Simulation summary

Task: estimate the PBEsol result for CaMg4Yb (P-6m2).
Answer: lattice parameter along the a axis 6.220 Å, unit-cell edge length c 9.827 Å, density 3.130 g/cm³ and mean nearest-neighbor separation 3.218 Å

Q: What does PBE give for LiNbO3 (Pnma)?
A: The energy per atom referenced to the R3c structure is 84.35 meV atom⁻¹.

Q: What does PBEsol give for W3MnCo4P4 (Pm) (-1.6% biaxial strain in the (010) plane)?
A: The longest Mn bond length in the first coordination shell is 2.549 Å.

Task: estimate the PET-MAD-S 1.6 (machine-learned potential) result for HfTiVN3 (P-3m1) (P-3m1-ordered, unlike-pair fraction 0%).
Answer: volume per atom 9.9 Å3/atom

Task: estimate the PBE result for tetragonal BaTiO3 (-1% strain applied along the [100] axis) (remark: doubtful).
Answer: direction-averaged hole mass mh (harmonic mean) 1.289 m₀

Task: estimate the HSE06 result for InAlP2 (P-4m2).
Answer: theoretical band gap Eg 2.34 eV
When Al0.5In0.5P (alloy, F-43m) is measured, the smallest direct gap is 2.69 eV (film, 5 K).

Task: estimate the PBE result for a free-standing 2D crystal of InGaS2 (at the lattice parameters of InGaSe2) (remark: doubtful).
Answer: direction-averaged hole mass mh (harmonic mean) 2.312 m₀

Task: estimate the PET-OMat-S (machine-learned potential) result for Pt4GeSi3 (Pm).
Answer: E_f -0.61 eV/atom

Task: estimate the PBE result for PbGe5 (P21) ((001)-plane biaxial strain: +2%).
Answer: volume per atom 24.8 Å3/atom

Task: estimate the WC result for beta-Si3N4.
Answer: volume per atom 10.5 Å3/atom
In experiments on it, the volume is 10.39 Å³/atom (150 K, diffraction).

Q: What does PET-OMat-S (machine-learned potential) give for CdNiTe2 (R-3m)?
A: The volume per atom is 23.4 Å3/atom.

Task: estimate the revPBE+D3(BJ) result for In2TeSe (Cm) ((001)-plane biaxial strain: -3.6%).
Answer: theoretical band gap Eg 0.90 eV

Task: estimate the PBE result for Al3V3N8 (R-3m) (-4.5% biaxial strain in the (0001) plane).
Answer: lattice strain perpendicular to the (0001) planes 3.986 %

Task: estimate the PBE result for WMoO6 (Amm2) (uniaxially strained by +3% along [010], zero transverse strain).
Answer: static εr 51.1

Q: What does PBEsol give for Hg2STe (P4/mmm)?
A: The density is 9.741 g/cm³, the mean nearest-neighbor separation is 2.867 Å, the lattice parameter along the a axis is 4.083 Å, the unit-cell edge length c is 5.735 Å and the shortest Hg–X distance (X any atom) is 2.867 Å.

Task: estimate the PBEsol result for Cs2MnS2 (Ibam) (+0.75% uniaxial strain along [001]).
Answer: longest Cs bond length in the first coordination shell 3.995 Å and mean transverse normal strain -0.197 %

Q: What does PBE give for Ba2SnTiO6 (P4/mmm) (P4/mmm starting geometry)?
A: The volume per atom is 13.7 Å3/atom.

Task: estimate the rigid-ion Morse (force field) result for monoclinic ZrO2 (-2% strain applied along the [001] axis).
Answer: energy relative to the unstrained structure 2.846 meV atom⁻¹ and stress along the uniaxial loading direction (positive for tension) -4.095 GPa

Task: estimate the PBEsol result for Na4MgAu (I422) ((110)-plane biaxial strain: +3%).
Answer: lattice parameter along the a axis 7.878 Å, unit-cell edge length c 5.558 Å, density 3.019 g/cm³, mean nearest-neighbor separation 3.098 Å, shortest Mg–X distance (X in the first shell) 2.779 Å and longest Mg bond length in the first coordination shell 2.779 Å

Task: estimate the LDA result for W2MoO9 (Cmmm) (remark: doubtful: the gap is so narrow that the bands may be crossed or inverted).
Answer: theoretical band gap Eg 0.09 eV

Task: estimate the HSE06@PBE result for α-cristobalite-like CO2 (P41212).
Answer: theoretical direct band gap 9.191 eV

Q: What does PBE give for InGaNAs (Pm)?
A: The volume per atom is 19.6 Å3/atom.

Task: estimate the GLLB-SC result for Zn2SeTe (P3m1).
Answer: effective mass of electrons 0.11 m₀

Task: estimate the PBE result for SrCd2P2 (P-3m1).
Answer: E_f -0.62 eV/atom